Simulation summary

r2SCAN+U predicts that monoclinic GaFeO3 (P21/m) has a density of 5.32 g/cm³ and an energy above competing phases of 33 meV/atom. Experiment gives GaFeO3 (phase not stated) a density of 5.53 g/cm³ (Ga(2-x)Fe(x)O3 with x about 1, orthorhombic).
hybrid DFT (HSE06) predicts that orthorhombic TcBa2O5 (Pnma) has a calculated least direct gap of 1.54 eV.
r2SCAN+rVV10 gives orthorhombic AlLiCs2As2 (Cmce) a density of 4.42 g/cm³, an energy above competing phases of 13 meV/atom and a cohesive energy of 2.96 eV/atom.
DFT (r2SCAN) predicts that triclinic SrGeF6 (P-1) (nonmagnetic calculation) has a volume of 12.8 Å³/atom.
r2SCAN0 gives KZn7Pd7NbF48 (P1) a formation energy of -2.12 eV/atom.
r2SCAN+rVV10 predicts that trigonal Zr3Y2KN6 (P-3m1) has a formation energy of -1.83 eV/atom.
r2SCAN+rVV10 predicts that tetragonal Ga2CuAsTe2 (I-4m2) has a formation energy of -0.34 eV/atom.
DFT (r2SCAN) predicts that B82 InNi2 has a volume of 13.6 Å³/atom. When it is measured, the volume is 13.56 Å³/atom (diffraction).
DFT (r2SCAN) predicts that orthorhombic ordered Na0.5Li0.5F (Pnma) has a magnetic moment of 0.00 μB/atom.
r2SCANh gives monoclinic GaSc31Se32S16 (C2/m) a formation energy of -2.04 eV/atom.
DFT (r2SCAN) gives α-MgSO4 a calculated band gap of 6.59 eV.
DFT (r2SCAN) gives orthorhombic Au2PtBa2(111) (Cmce) a work function of 1.83 eV.
DFT (r2SCAN) predicts that cubic TaOsO6 (Fm-3m) has a shear modulus of 119 GPa and a Young's modulus of 307 GPa.
r2SCAN+U predicts that 2H-MnBaO3 (P63/mmc) has a mean surface energy of the equilibrium shape of 0.81 J/m², a share of the equilibrium shape on its main form of face of 67 %, a flatness of the equilibrium shape of 1, an elongation of the equilibrium shape of 2.13, a sphericity of the equilibrium shape of 0.87 and a formation energy of a 5 nm particle of -2.443 eV per atom.
DFT (r2SCAN) gives trigonal In19As14Te7 (P31m) a calculated band gap of 0.00 eV.
r2SCAN+U predicts that Cs2TiCl4 (C2/c) has a shear modulus of 8 GPa and a Young's modulus of 21 GPa.
DFT (r2SCAN) gives orthorhombic IrY3O(001) (Cmcm) a surface energy of 1.02 J/m2.
DFT (r2SCAN) predicts that orthorhombic NbHfO4 (P21212) has a density of 7.66 g/cm³, an energy above competing phases of 79 meV/atom, a cohesive energy of 7.25 eV/atom and a states at Fermi level of 0.03 per eV per atom.
r2SCAN+U+rVV10 predicts that monoclinic CoNi2NaO6(001) (P2/m) (nonmagnetic calculation) has an ionization potential of 6.38 eV.
DFT (r2SCAN) gives Heusler LiNi2Ge (Fm-3m) (remark: the magnetic order is undecided) a largest atomic moment of 0.12 μB, a magnetisation of 0.06 T, a size of the spin polarisation at Fermi level of 22 % and a lead of parallel spins over the best other order of 0.0 meV per magnetic atom.
DFT (r2SCAN) gives a neutral lithium-site vacancy in monoclinic Ag9Li3Te2 (P21/m) a change of the net moment by a vacancy of 0.00 μB.
DFT (r2SCAN) gives monoclinic CdSnO4H2 (Cm) a calculated least direct gap of 1.96 eV.
the RPA on a reaction (on r2SCAN's orbitals, with some energies from r2SCAN) gives CrB-type ScSi (reaction: uptake_O2) (remark: with the correction of another form of a product) an energy given off on taking up O2 by the RPA of 10.79 eV per molecule.
r2SCAN+rVV10 predicts that ZnGaSbTe (Pmm2) has a formation energy of -0.30 eV/atom.